{"compound": "LaScGa2 intermetallic", "space_group": "No. 123", "system": "+1% uniaxial strain parallel to [001]", "method": "PET-MAD-S 1.6 (machine-learned potential)", "volume [Å³/atom]": 22.4}
{"compound": "molybdenum dinitride (MoN2)", "space_group": "No. 227", "method": "DFT (r2SCAN)", "remark": "doubtful", "volume [Å³/atom]": 25.4}
{"compound": "Mo2IrAl9 intermetallic", "space_group": "No. 149", "method": "r2SCAN+SOC", "volume [Å³/atom]": 14.9}
{"compound": "Ga3AlNAs3", "space_group": "No. 25", "method": "DFT (r2SCAN)", "volume [Å³/atom]": 19.4}
{"compound": "Hg4SiGe3Te4", "space_group": "No. 156", "system": "(0001) biaxial strain, ε = -2.25%", "method": "hybrid DFT (HSE06)", "volume [Å³/atom]": 28.7}
{"compound": "LaCoZn intermetallic", "space_group": "No. 187", "method": "DFT-PBEsol", "volume [Å³/atom]": 19.8}
{"compound": "LaCr2Si2C", "space_group": "No. 123", "system": "+1% uniaxial strain parallel to [001]", "method": "hybrid DFT (HSE06)", "volume [Å³/atom]": 14.3}
{"compound": "MgZr3 intermetallic", "space_group": "No. 187", "method": "DFT (r2SCAN)", "volume [Å³/atom]": 23.3}
{"compound": "ilmenite-type TiNiO3", "measured": "volume = 10.11 Å³/atom (diffraction)", "method": "DFT-PBEsol", "remark": "not the ground state", "volume [Å³/atom]": 9.8}
{"compound": "L21 TaNi2Al", "method": "optB88-vdW", "volume [Å³/atom]": 13.3}
{"compound": "RhNiCuSn", "space_group": "F-43m", "method": "vdW-DF3-opt2", "volume [Å³/atom]": 14.0}
{"compound": "nickel diarsenate (Ni2As2O7)", "space_group": "No. 12", "system": "15 GPa", "measured": "Ni2As2O7 (P1) at ambient pressure: volume = 11.44 Å³/atom (295 K, diffraction)", "method": "DFT (r2SCAN)", "volume [Å³/atom]": 10.5}
{"compound": "GaTaO4", "space_group": "Cmmm", "system": "+3% uniaxial strain along [010]", "method": "optB88-vdW", "volume [Å³/atom]": 11.4}
{"compound": "potassium sodium indium fluoride (K2NaInF6)", "space_group": "No. 225", "method": "LDA+SOC", "volume [Å³/atom]": 14.6}
{"compound": "Ba2SrMgZn2Se6", "space_group": "No. 12", "method": "DFT (r2SCAN)", "volume [Å³/atom]": 27.9}
{"compound": "CsNaZn2P2", "space_group": "P4mm", "method": "hybrid DFT (HSE06)", "volume [Å³/atom]": 24.7}
{"compound": "strontium phosphide (SrP3)", "space_group": "No. 12", "method": "PET-OMat-S (machine-learned potential)", "volume [Å³/atom]": 22.8}
{"compound": "Se5S3", "space_group": "No. 1", "method": "r2SCAN+D3(BJ)", "volume [Å³/atom]": 27.8}
{"compound": "Tl3VSeS3", "space_group": "No. 160", "method": "r2SCAN+SOC", "volume [Å³/atom]": 27.8}
{"compound": "hafnium vanadium carbide (HfV3C4)", "space_group": "No. 221", "method": "PET-MAD-S 1.6 (machine-learned potential)", "volume [Å³/atom]": 9.9}
{"compound": "yttrium gallium hydride (YGaH6)", "space_group": "No. 166", "system": "(0001) biaxial strain, ε = +1%", "method": "SCAN+rVV10", "volume [Å³/atom]": 8.5}
{"compound": "indium gallium aluminum antimonide (InGa2Al3Sb6)", "space_group": "No. 156", "system": "(11-20) biaxial strain, ε = -2%", "method": "hybrid DFT (HSE06)", "volume [Å³/atom]": 29.3}
{"compound": "TiNbGaAl", "space_group": "Pmmm", "system": "-2% biaxial strain in the (100) plane", "method": "vdW-DF3-opt2", "volume [Å³/atom]": 15.7}
{"compound": "HfTiIr6 intermetallic", "space_group": "No. 225", "method": "HSE12s", "volume [Å³/atom]": 14.6}
{"compound": "cadmium tin selenide (CdSnSe)", "space_group": "No. 156", "method": "MACE-MPA-0 (machine-learned potential)", "volume [Å³/atom]": 27.3}
{"compound": "WMoAgAl9 intermetallic", "space_group": "No. 149", "method": "MACE-MPA-0 (machine-learned potential)", "volume [Å³/atom]": 15.3}
{"compound": "ZnCd2C3N6", "space_group": "No. 12", "system": "16 GPa", "method": "hybrid DFT (HSE06)", "volume [Å³/atom]": 10.7}
{"compound": "lanthanum silver silicide (LaAg2Si2)", "space_group": "No. 69", "measured": "LaAg2Si2 (I4/mmm): volume = 19.63 Å³/atom (diffraction)", "method": "SevenNet-0 (machine-learned potential)", "volume [Å³/atom]": 19.9}
{"compound": "V2GaC", "space_group": "P63/mmc", "method": "DFT (LDA)", "volume [Å³/atom]": 11.4}
{"compound": "Cd2ZnSeTeS", "space_group": "Cc", "method": "hybrid DFT (HSE06)", "volume [Å³/atom]": 27.5}
{"compound": "Nb3V2Fe intermetallic", "space_group": "No. 10", "method": "DFT-PBEsol", "volume [Å³/atom]": 14.7}
{"compound": "TaW3 intermetallic", "space_group": "No. 123", "method": "OFR2", "volume [Å³/atom]": 16.2}